Computed values

Calculations on HfTiC2 in P4/mmm with PW91 yield a calculated band gap of 0.00 eV.

With PET-MAD-S 1.6 (machine-learned potential), we obtain for ordered GaAs0.75P0.25 in Cm (-3% (001) biaxial strain) a ΔE vs. the undeformed cell of 17.72 meV per atom and an average in-plane stress (σxx + σyy)/2 (tensile > 0) of -4.431 GPa.

With PBEsol, we obtain for antiperovskite Y3TlC in Pm-3m a crystal density of 6.987 g/cm^3, an average distance from each atom to its closest neighbor of 2.631 Å, a unit cell dimension a of 4.860 Å and a mean distance between the yttrium site and the 2 closest atoms of 2.430 Å.

Calculations on GeSiN2O in Cc (+1.5% biaxial strain in the (001) plane) with PET-OMAD-S (machine-learned potential) yield an average volume per atom of 13.2 Å3/atom.

Calculations on Mn3Co3B4O12 in R3 with PBE+U yield a magnetic moment per atom of 0.27 μ_B/atom.

With PBE, we obtain for wurtzite ZnO in P63mc (+1.6% uniaxial strain along [1-100], other dimensions held) a ΔE vs. the undeformed cell of 1.849 meV per atom and a uniaxial tensile stress (negative in compression) of 2.976 GPa.

Calculations on In3NP2 in P3m1 with PET-MAD-S 1.6 (machine-learned potential) yield an average volume per atom of 22.1 Å3/atom.

With PBE, we obtain for GaYN2 in Cm a crystal density of 5.272 g/cm^3, an average distance from each atom to its closest neighbor of 2.057 Å, a unit cell dimension a of 12.26 Å, a length of lattice vector b of 3.544 Å, a c lattice constant of 8.198 Å and a conventional-cell β of 97.94 deg.

With PBEsol, we obtain for MgCdSn2O6 in R3 (+0.75% biaxial strain in the (10-10) plane) an electron effective mass m* of 0.22 m_0.

With optB88-vdW, we obtain for Hf3Ge2 in P4/mbm a N(E) within ~0.2 eV of EF of 0.710 states/eV per atom.

With PBE, we obtain for Dy2Co3Sn2Si3 in Ibam an average volume per atom of 16.9 Å3/atom.

Calculations on Cs2SnBr6 in Fm-3m with PBE yield an average volume per atom of 39.5 Å3/atom.

With PBE, we obtain for Sc3AlN4 in Pm (-1% biaxial strain in the (010) plane) a ΔE vs. the undeformed cell of 1.578 meV per atom and an average in-plane stress (σxx + σyy)/2 (tensile > 0) of -1.880 GPa.

Calculations on YSc2InN4 in P4/mmm with PBEsol (remark: doubtful) yield a harmonic average of the effective mass of holes over crystal directions of 0.550 m_0.

With PBE, we obtain for ordered Ge0.2Si0.8C in I-4m2 (+0.8% (001) biaxial strain) an average volume per atom of 10.9 Å3/atom.

Calculations on ordered In0.75Al0.25Bi in P3m1 with PBEsol (remark: doubtful) yield a G_Hill of 15.17 GPa, an E_VRH of 40.08 GPa, a C11 of 58.00 GPa, a C12 of 30.08 GPa, a C13 of 22.56 GPa and a C33 of 69.43 GPa.

With PBE, we obtain for CsRbO in F-43m (-1% (001) biaxial strain) an average volume per atom of 29.0 Å3/atom.

Calculations on wurtzite AlN in P63mc (+2.4% biaxial strain in the (0001) plane) with r2SCAN (remark: without LO-TO splitting) yield a top zone-centre optical mode of 722 1/cm. In the lab, AlN (F-43m) shows a highest zone-centre phonon of 646 cm⁻¹ (film, infrared spectroscopic ellipsometry).

Calculations on w-BN (+2% (11-20) biaxial strain) with GW (G0W0 from LDA) yield a calculated smallest direct gap of 9.982 eV. Measurements on BN (hexagonal layered, P63/mmc) find a smallest direct gap of 6.36 eV (film, 300 K, photocurrent excitation spectroscopy).

Calculations on Nb5CN4 in P-6m2 (at 6 GPa) with PBE yield a N(E) within ~0.2 eV of EF of 0.284 states/eV per atom.

Calculations on ordered Al0.75In0.25P in Amm2 (+2.25% uniaxial deformation along [100], cell otherwise fixed) with PBE yield an average distance from each atom to its closest neighbor of 2.413 Å, a shortest bond length from P to its first coordination sphere of 2.371 Å and a maximum first-shell P–neighbour separation r_max of 2.550 Å.

Calculations on a 2D slab of WTe2 (+3% uniaxial strain along the shortest lattice vector, other dimensions fixed) with PET-OMAD-S (machine-learned potential) yield a ΔE vs. the undeformed cell of 8.612 meV per atom and a uniaxial stress (tension positive) of 2.512 N/m.

Calculations on TiO2 in Fd-3m with PBEsol (remark: doubtful) yield a harmonic average of the effective mass of holes over crystal directions of 1.289 m_0. As measured, TiO2 (anatase, I41/amd) has a hole mass of 0.8 m_e.

With MACE-MPA-0 (machine-learned potential), we obtain for Cs2ZnSeSO6 in R-3m (R-3m order with 0% unlike pairs) an average volume per atom of 18.3 Å3/atom.